CaSn2Sb (P4/mmm), biaxially strained by -4.5% in the (001) plane, cell otherwise fixed | DFT-PBEsol | computed Eg: 0.00 eV
AgLaY (Cmcm) | DFT-PBEsol | computed Eg: 0.00 eV
ZnSnAs2 (R3m) | MS-PBEl | computed Eg: 0.00 eV [lab value: ZnSnAs2 (chalcopyrite, I-42d): band gap = 0.73 eV (300 K)]
Cs3Cd2Cl7 (I4/mmm) | DFT-HSE06 | computed Eg: 3.80 eV [lab value: Cs3Cd2Cl7 (Ruddlesden-Popper n=2, I4/mmm): optical gap = 4.7 eV (nanostructure, diffuse reflectance UV-vis)]
Al2NP (P3m1), at a pressure of 4.5 GPa | DFT (LDA) | computed Eg: 0.00 eV
W3SnSe4Te4 (Pmm2) | TM | computed Eg: 0.00 eV
ordered In0.625Ga0.375As (R3m) | DFT-HSE06 | computed Eg: 0.40 eV
Sc3Pd2Mg (P4/mmm), with the lattice vectors of Sc3Pd2Zn | rev-vdW-DF2 | computed Eg: 0.00 eV
Nb2Co3NiSi4 (C222) | rMS-RPBEl | computed Eg: 0.00 eV
RhIrCu6 (P4/mmm) | MS2 | computed Eg: 0.00 eV
ordered InP0.25Sb0.75 (R3m), ε_biax = -3% in the (0001) plane | DFT (LDA) | computed Eg: 0.00 eV
Ca2STe (R3m) | DFT-HSE06 | computed Eg: 2.14 eV
GaAl3P2As2 (Amm2) | DFT-r2SCAN | computed Eg: 1.57 eV
LiLu2TaO6 (P2_1/c) | DFT-HSE06 | computed Eg: 5.85 eV
Zn4TeS3 (Pm) | r²SCAN+rVV10 (remark: doubtful: the cells may differ in a second way, such as a distortion that only some of them made, so their differences needn't come from the stated change) | computed Eg: 1.48 eV
Ga5Al2SbAs6 (R3m), +2% uniaxial deformation along [11-20] | SOGGA11 | computed Eg: 0.00 eV
MgHgZnSSe2 (Cc) | DFT-HSE06 | computed Eg: 1.87 eV
CsLiMnTe2 (I-4m2) | WC (remark: not the ground state) | computed Eg: 0.67 eV
YSn2N3 (P-3m1) | DFT-HSE06 | computed Eg: 0.00 eV
SrAl (Cmcm) | WC | computed Eg: 0.00 eV
Lu4S2TeSeH4 (C2/m) | DFT-HSE06 | computed Eg: 2.68 eV
Cs2KZrOH5 (I4mm), -0.5% uniaxial deformation along [100] | DFT-PBEsol | computed Eg: 1.58 eV
KIrS2 (R3m), +3% strain along the [0001] axis, no transverse cell relaxation | DFT-HSE06 | computed Eg: 2.26 eV
SnSi6C (Pm), -0.75% biaxial strain in the (100) plane | WC | computed Eg: 0.00 eV
MoSn3S7Se (P3m1) | DFT-HSE06 | computed Eg: 0.00 eV
ordered Ba0.5Sr0.5LaPt4 (Immm), with the lattice vectors of BaSrLa2Au8 | r²SCAN+SOC | computed Eg: 0.00 eV
BaMgGaSn2 (I-4m2) | DFT-HSE06 | computed Eg: 0.00 eV
PbSnTeSe (P2_1/m), shear strain of +1.2% between the [100] and [010] directions | TASK | computed Eg: 0.88 eV
CoNiCuSn2 (P3m1) | DFT-r2SCAN | computed Eg: 0.00 eV
Mg6SSe2Te3 (Pm) | DFT-HSE06 | computed Eg: 2.78 eV
Sn2CGe (P3m1) | DFT (LDA) | computed Eg: 0.00 eV
AgAlO2 (Pna2_1), ε_biax = -3.6% in the (001) plane | HISS+SOC | computed Eg: 3.31 eV [lab value: unstrained AgAlO2 (orthorhombic β, Pna21): band gap = 2.95 eV]